Calculated properties

| formula | symmetry | functional | cell volume per atom [A^3/atom] | measured |
|---|---|---|---|---|
| La2O2Se (lanthanum oxyselenide) | P-3m1, No. 164 | PBEsol | 20.1 | volume 20.44 Å³/atom (diffraction) |